DFT results

crystal	symmetry	case	theory	remark	volume per atom [A^3/atom]	measured
ZnSiF6	Fm-3m, #225	-	LDA	-	12.3	-
AlAgS2	P3m1, #156	-0.75% (11-20) biaxial strain	PBEsol	-	17.7	unstrained AlAgS2 (P3m1): volume 18.14 Å³/atom (diffraction)
Zn2HgCdTe3Se	Cm, #8	-	HSE06	-	30.6	-
NaSe	C2/m, #12	-	LDA	-	22.6	-
B5N2P2As	Cm, #8	-	r2SCAN	-	9.5	-
ZnTiN2	I-42d	-	PBEsol	-	11.8	-
VTaB4	P6/mmm, #191	-	PET-OMAD-S (machine-learned potential)	-	8.4	-
Co3Si	Pm-3m, #221	-	PBEsol	-	10.1	-
InGaNAs	R3m	-3% biaxial strain in the (0001) plane	N12	-	18.0	-
CaFeOS	P21	+2.4% biaxial strain in the (100) plane	PBEsol	-	17.1	unstrained CaFeOS (P63mc): volume 17.29 Å³/atom (293 K, diffraction)
Sn2Ni2BaO7	I4/mmm, #139	-	HISS	not the ground state	12.0	-
TlSe-type InGaTe2	I4/mcm	-	HISS+SOC	-	30.6	-